DFT results

crystal & space group & system & experiment & functional & remark & result \\
\hline
1T-tantalum(IV) selenide & - & - & TaSe2 (phase not stated): band gap 0 eV (a metal, no gap) & HSE06+D3(BJ) & - & calculated VBM–CBM gap 0.00 eV \\
SnPbMg$_2$Se$_2$Te$_2$ & #156 & (1,1) superlattice & - & SG4 & - & formation energy per atom -0.58 eV per atom \\
TaW$_3$ & #71 & - & - & DFT (LDA) & - & mean density of states in a window of roughly ±0.4 eV centred on E$_F$ 0.409 states/eV per atom \\
Hf$_2$Zr$_2$C$_3$S & #65 & (1,1) superlattice & - & WC & - & mean density of states in a window of roughly ±0.4 eV centred on E$_F$ 0.272 states/eV per atom \\
Cs$_2$PdBiSb & #38 & (1,1) superlattice & - & DFT-HSE06 & - & density 5.652 g cm⁻³; mean nearest-neighbour distance 3.102 Å; lattice constant a 6.938 Å; b-axis length 7.802 Å; lattice constant c 15.26 Å; mean bond length at the Sb site for 3-fold coordination 2.698 Å \\
AlGaSnBi$_2$ & #129 & (1,1) superlattice & - & DFT (LDA) & - & R(589 nm) 82.35 %; n at 589 nm 1.849; extinction coefficient κ (λ = 589 nm) 5.813; n at 193 nm 0.363; extinction coefficient κ (λ = 193 nm) 1.998 \\
Sc$_2$SeSF$_2$ & #99 & (1,1) superlattice & - & TASK & - & harmonic mean of the directional hole effective masses 0.521 m_e \\
GaVO4 & I-4 & - & - & DFT-PBEsol & - & onset energy of strong light absorption (abs. coeff. 10/μm) 3.662 eV; R(589 nm) 10.08 %; n at 589 nm 1.931; extinction coefficient κ (λ = 589 nm) 0.000; n at 193 nm 1.168; extinction coefficient κ (λ = 193 nm) 0.674 \\
YTiGe & #129 & - & - & DFT-r2SCAN & - & mean density of states in a window of roughly ±0.4 eV centred on E$_F$ 0.930 states/eV per atom \\
SnHgSe$_2$ & - & freestanding sheet, parallel-stacked bilayer, Se on top of Se & - & PBEsol+D3 & doubtful & IP 4.36 eV \\
Ni$_2$SnTe$_2$ & - & freestanding sheet & - & TM & doubtful: it includes the strain energy of another functional's geometry & formation energy per atom -0.27 eV per atom \\
PtGaSi & #129 & - & - & SevenNet-l3i5 (machine-learned potential) & - & C$_{44}$ 15.14 GPa; Hill-averaged Poisson ratio 0.451; aggregate compressional wave velocity V$_P$ 3.642 km/s; transverse wave speed c$_T$ in a polycrystalline solid 1.088 km/s; θ$_D$^el 143.3 K \\
Cd$_3$MgS$_4$ & #160 & - & - & DFT-HSE06 & - & formation energy per atom -0.94 eV per atom \\
monoclinic potassium chloroaurate & C2/c & - & KAuCl4 (P21/c): formation enthalpy -609 kJ/mol (isoperibol solution calorimetry) & LAK & doubtful: it includes the strain energy of another functional's geometry & formation energy per atom -1.18 eV per atom \\
Ti$_2$Pd$_3$Pt$_3$ & #166 & (1,1) superlattice & - & LAK & - & calculated VBM–CBM gap 0.00 eV \\
VRu2Si & Fm-3m & - & - & DFT-PBEsol & not the ground state; doubtful: two programs disagree under PBEsol & extinction coefficient κ (λ = 193 nm) 2.426 \\
K2AlRhSeS3 & Cm & 2 + 2 superlattice & - & DFT-HSE06 & - & electron band mass 1.10 m_e \\
Ta$_2$MoFe & #123 & - & - & DFT-HSE06 & - & calculated VBM–CBM gap 0.00 eV \\
TaNbCo$_4$ & #51 & (2,2) superlattice & - & DFT-PBEsol & - & density 11.58 g cm⁻³; mean nearest-neighbour distance 2.474 Å; lattice constant a 4.692 Å; b-axis length 4.693 Å; lattice constant c 6.635 Å; mean bond length at the Ta site for 16-fold coordination 2.780 Å \\
Sr2MnZnO2S2 & P3m1 & - & - & DFT-r2SCAN & - & onset energy of strong light absorption (abs. coeff. 10/μm) 4.088 eV; R(589 nm) 14.66 %; n at 589 nm 2.241; extinction coefficient κ (λ = 589 nm) 0.018; n at 193 nm 2.211; extinction coefficient κ (λ = 193 nm) 1.222 \\
zinc-blende boron monophosphide & #216 & - & - & DFT-PBEsol & - & harmonic mean of the directional hole effective masses 0.277 m_e; median ħω of optical transitions 5.886 eV \\
AlB2-type niobium diboride & #191 & - & - & DFT-HSE06 & - & bulk modulus K 310 GPa \\
CuCNS & P63mc & - & band gap 3.6 eV & DFT-HSE06 & - & calculated VBM–CBM gap 3.49 eV \\
Mn$_2$NiPdAl$_4$ & #47 & (1,1) superlattice & - & DFT-PBEsol & - & mean density of states in a window of roughly ±0.4 eV centred on E$_F$ 0.498 states/eV per atom; spin polarization ratio near the Fermi energy -31.84 %; maximum atom-resolved spin moment 2.221 μB; magnetocrystalline anisotropy energy E$_{MCA}$ (positive favors an easy axis) 0.115 meV atom⁻¹; magnetocrystalline anisotropy energy density (positive for an easy axis) 1.436 MJ/m³; orbital part of the moment on the most strongly magnetic element 0.026 μB \\
Hf2Ti2In & Pmmm & 1 + 1 superlattice & - & DFT-r2SCAN & - & density 9.365 g cm⁻³; mean nearest-neighbour distance 2.964 Å; lattice constant a 3.207 Å; b-axis length 4.057 Å; lattice constant c 15.47 Å; mean bond length at the Ti site for 12-fold coordination 3.045 Å \\
LiMgYAg & #216 & (1,1) superlattice & - & DFT-PBEsol & - & atomic volume 21.3 Å³ per atom \\
Sc$_4$Ir$_2$CoNi & #166 & (1,1) superlattice & - & DFT-r2SCAN & - & θ$_D$^el 317.5 K \\
KRbBr$_2$F$_2$ & #67 & (2,2) superlattice & - & DFT-PBEsol & - & electron band mass 1.03 m_e \\
WBC & #13 & (2,2) superlattice & - & DFT-r2SCAN & - & density 12.74 g cm⁻³; mean nearest-neighbour distance 1.849 Å; lattice constant a 4.250 Å; b-axis length 5.642 Å; lattice constant c 4.844 Å; lattice parameter β (conventional cell) 112.0 ° \\
Ti6SnPb & P-3 & 3 + 3 superlattice & - & DFT-PBEsol & - & atomic volume 17.6 Å³ per atom \\
Fe$_2$CuCo$_2$NiCdGa & #25 & (3,3) superlattice & - & DFT-PBEsol & - & net spin moment 1.02 μ_B/atom \\
Mg4ZnSiAl4 & Pmmm & 1 + 1 superlattice & - & DFT-PBEsol & - & atomic volume 18.0 Å³ per atom \\